Calculated properties

CeClF2 (Cmcm, No. 63); DFT-HSE06; calculated energy gap 4.7 eV
CsCuZrS3 (Cmcm), on the r2SCAN structure; G0W0@r²SCAN, plus r²SCAN's shift by spin-orbit coupling; calculated energy gap 1.7 eV [lab value: band gap 1.42 eV (diffuse reflectance)]